How well do first-principles methods describe Pu5Os3 (I4/mcm)?

Volume
- calculated, r²SCAN: 21.93 Å³/atom
- expt.: 20.96 Å³/atom (diffraction)

Density
- calculated, r²SCAN: 16.95 g/cm³
- expt.: 17.48 g/cm³ (W5Si3 type, X-ray density)